When Ge (Fd-3m) is measured, the highest zone-centre phonon is 301 cm⁻¹ (Raman spectroscopy). GFN1-xTB (tight binding) predicts that α-Ge (remark: without LO-TO splitting) has a highest zone-center phonon frequency of 227 cm-1. r²SCAN gives SrTiO3 (space group P4mm) (remark: doubtful: it includes the strain energy of another functional's geometry) an energy relative to the Amm2 structure of 0.01 meV/atom. GGA-PBEsol predicts that yavapaiite-type BaSnP2O8 has a mean electron effective mass of 0.65 m_e. GFN1-xTB (tight binding) predicts that GeSi5N8 (space group Pm, No. 6) (under uniaxial strain of +3% in the [010] direction, other dimensions fixed) has a hole mass (harmonic mean over directions) of 1.800 m_e, an energy relative to the unstrained cell of 11.11 meV/atom and a uniaxial stress, positive in tension of 10.03 GPa.